Computed values

tetragonal Hf₂TiGeO₈ [I4̄]
functional: r²SCAN, for one domain at 0 K
abs(d33): 0.0 pC/N

orthorhombic BeFeF₄ [Cmcm]
functional: r²SCAN+rVV10
min. optical phonon freq.: 101 1/cm

RhSi2 [Fm-3m]
functional: r²SCAN
cell volume per atom: 15.0 Å3/atom

orthorhombic TaO(AsO₄) [Cmc2₁]
functional: r²SCAN
net spin moment: 0.00 μ_B/atom

alpha-manganese(II) selenide [Fm3̄m]
functional: r²SCAN+U, at 300 K with vibrations
r2SCAN+U volume at room temperature including vibrational effects: 20.83 Å3/atom
observed: volume = 20.66 Å³/atom (diffraction)

orthorhombic ordered KHgSbTe₂.₅Se₀.₅ [Pmn2₁], temperature: 300
functional: r²SCAN
c-axis lattice thermal conductivity at room temperature from the Boltzmann transport equation with r2SCAN: 0.27 W m⁻¹ K⁻¹

CuWMoO7 [P-1]
functional: r²SCAN
bulk modulus K: 61 GPa

cubic DyMgNi₄H₆ [F4̄3m]
functional: r²SCAN
remark: 4f moments left out
largest local moment: 0.53 μ_B
μ_0M_s: 0.00 T
absolute value of the spin polarization at EF: 0.00 %
energy by which FM order is favored over the best competing order: -14 meV per magnetic atom

cubic tantalum(II) oxide (TaO) [Pm3̄m], (3 1 0) facet
functional: r²SCAN
electron work function: 3.54 eV

cubic Ag₃Sn₂Ge₃P₆ [I4̄3m]
functional: r²SCAN
density ρ: 5.47 g/cc
E_compound − E_competing phases: -12 meV/atom
cohesive energy (E_coh): 3.43 eV atom⁻¹

hexagonal Zr₈Re [P6̄m2]
functional: r²SCAN
density ρ: 7.70 g/cc
E_compound − E_competing phases: 158 meV/atom
cohesive energy (E_coh): 5.82 eV atom⁻¹
density of states at the Fermi level: 1.05 per eV per atom

tetragonal ordered Na₀.₅Li₀.₅Ca₂SbO [I4/mmm], carriers: both
functional: HSE06
smallest principal electron effective mass (HSE06): 0.10 m₀
HSE06 electron effective mass along the heaviest direction: 0.39 m₀
assured electron density-of-states effective mass (HSE06): 0.23 m₀
HSE06 conduction-band complexity factor: 1.2
assured electron complexity factor (HSE06): 1.2
smallest HSE06 direct gap between the first and second conduction bands near the band edge: 1.29 eV

trigonal Bi₇Te [P3̄m1]
functional: r²SCAN+rVV10, from the optical spectrum
ħω_p (Drude): 1.51 eV

triclinic K₆AlO₃ [P1̄], wavelength: 633, thickness: 10
functional: PBEsol
minimum ħω_p over polarizations: 1.74 eV
middle principal plasma frequency normalised by the highest: 0.74
reflectance at 633 nm: 56 %
−ε′/ε″ (633 nm): 1.42
CIELAB L*: 61
a* (CIE 1976 L*a*b*): 25

4H-aluminium nitride
functional: HSE06
κL along a at room temperature (HSE06, BTE): 258.24 W m⁻¹ K⁻¹
κL along b at room temperature (BTE, HSE06): 258.24 W m⁻¹ K⁻¹
κL,c (300 K, BTE, HSE06): 200.88 W m⁻¹ K⁻¹
Λ50 at room temperature (phonon BTE, HSE06): 181.7 nm
orientation-averaged phonon thermal conductivity at room temperature excluding phonon-isotope scattering (BTE with the HSE06 hybrid functional): 239.48 W m⁻¹ K⁻¹
four-phonon scattering fraction for heat-carrying phonons at room temperature (BTE, HSE06): 1.8 %
observed: AlN (hexagonal, P63mc): thermal conductivity = 285 W/(m K); AlN (wurtzite, P63mc): thermal conductivity = 2.85 W/(cm K) (300 K, highest measured value)

orthorhombic perovskite sodium tantalum oxide [Pnma], (0 1 2) facet
functional: r²SCAN
γ_surf: 1.28 J/m^2

SrHfZr2N4 [R-3m]
functional: r²SCAN, from the Fermi surface
⟨ħω_p⟩: 4.68 eV

trigonal LaAlWO₆ [P312]
functional: HSE06
net spin moment: 0.00 μ_B/atom

tetragonal CsRbLuGaO₄ [I4̄]
functional: r²SCANh
cell volume per atom: 19.4 Å3/atom

tetragonal niobium(IV) fluoride (NbF₄) [I4/mmm]
functional: r²SCAN+rVV10
largest local moment: 0.41 μ_B
μ_0M_s: 0.00 T
energy by which FM order is favored over the best competing order: -95 meV per magnetic atom

trigonal Li₂InGa₂Ge₂As [P3m1]
functional: r²SCAN+rVV10
calculated band gap Eg: 0.25 eV

rhombohedral Zr₂CoNiGeSb [R3m]
functional: r²SCAN
cell volume per atom: 17.8 Å3/atom

orthorhombic copper chromate (CuCrO₄) [Cmcm]
functional: HSE06, on the structure from r²SCAN+U
high-frequency dielectric constant: 4.37

monoclinic dilithium peroxide (LiO) [C2/m]
functional: HSE06
calculated direct band gap: 1.12 eV
observed: LiO (P63/mmc): optical gap = 3.0 eV (powder, 295 K, UV/Vis diffuse reflectance)